SrHf3O6 (#155) by revPBE (remark: doubtful: it includes the strain energy of another functional's geometry) → formation energy from the elements -2.94 eV/atom
LaGaAl2Sb4 (#8) by GGA-PBE → formation energy from the elements -0.26 eV/atom
MgEr2Ni2 (#127) by GGA-PBE → formation energy from the elements -0.40 eV/atom
In2Sb2SeTe5 (#8) by DFT-LDA → formation energy from the elements -0.22 eV/atom
Li8GeO6 (#185) by GGA-PBEsol → formation energy from the elements -1.99 eV/atom
SrPbF4 (#123) by GGA-PBEsol → formation energy from the elements -3.13 eV/atom
ordered GeS0.5Te0.5 (#123) by PET-MAD-S 1.6 (machine-learned potential) → formation energy from the elements 0.00 eV/atom
KNiHfF7 (#63) by PBE+U → formation energy from the elements -3.44 eV/atom
HfTlAlAs2 (#115) by r2SCAN+rVV10 (remark: doubtful: it includes the strain energy of another functional's geometry) → formation energy from the elements -0.22 eV/atom
ordered Mg0.25Zn0.75O (#38) by SevenNet-l3i5 (machine-learned potential) → formation energy from the elements -1.72 eV/atom
NbWSe4 (#187) by rev-vdW-DF2 → formation energy from the elements -0.70 eV/atom
CdZn4S3Se2 (#160) by r²SCAN → formation energy from the elements -0.87 eV/atom
CuGeSb2Se5 (#156) by r²SCAN (remark: doubtful: it includes the strain energy of another functional's geometry) → formation energy from the elements -0.19 eV/atom
ZnAl2SnN4 (#6) by GGA-PBE (remark: doubtful: it includes the strain energy of another functional's geometry) → formation energy from the elements -0.56 eV/atom
ScGe2SbSe5 (#156) by LDA+SOC (remark: doubtful: it includes the strain energy of another functional's geometry) → formation energy from the elements -0.58 eV/atom
anatase (TiO2) by WC (remark: doubtful: it includes the strain energy of another functional's geometry) → formation energy from the elements -3.11 eV/atom [expt.: formation enthalpy -939.7 kJ/mol, or -3.246 eV/atom (anatase, 298 K)]
In3P2Sb (C222) by GGA-PBEsol → formation energy from the elements -0.12 eV/atom
La3AlB (#221) by PET-OMat-S (machine-learned potential) → formation energy from the elements -0.02 eV/atom
cubic SrHfO3 (Pm-3m) by GGA-PBEsol → formation energy from the elements -3.45 eV/atom [expt.: SrHfO3 (Pnma): formation enthalpy -1784 kJ/mol, or -3.697 eV/atom (298 K, Kubaschewski's thermochemical tables)]
Pd2CoNiGe2Si2 (#6) by MACE-MPA-0 (machine-learned potential) → formation energy from the elements -0.38 eV/atom
GeSb2S4 (#119) by GGA-PBEsol → formation energy from the elements -0.21 eV/atom
Cs2ZrF6 (#164) by PET-MAD-S 1.6 (machine-learned potential) → formation energy from the elements -3.72 eV/atom
LaYLu2O6 (Pm) by RPBE (remark: doubtful: it includes the strain energy of another functional's geometry) → formation energy from the elements -3.23 eV/atom
ordered Ta1.5Nb1.5Sn (#155) by GGA-PBEsol → formation energy from the elements -0.15 eV/atom
TiTaSi2 (Pmm2) by r²SCAN (remark: doubtful: it includes the strain energy of another functional's geometry) → formation energy from the elements -0.38 eV/atom
Ba2MgFe4Sn4 (Cmcm) by GGA-PBE → formation energy from the elements -0.17 eV/atom
NbWO5 (I4mm) by vdW-DF-cx → formation energy from the elements -2.34 eV/atom
ordered Sc0.75In0.25N (#69) by GGA-PBE (remark: doubtful: it includes the strain energy of another functional's geometry) → formation energy from the elements -1.53 eV/atom
TaSe4 (P4/mcc) by WC → formation energy from the elements -0.54 eV/atom
CdCuO2 (#123) by AM05 → formation energy from the elements -0.81 eV/atom
Li2IrS3 (#12) by GGA-PBEsol → formation energy from the elements -0.34 eV/atom
Sr2HfTaO6 (#12) by MACE-MPA-0 (machine-learned potential) → formation energy from the elements -3.27 eV/atom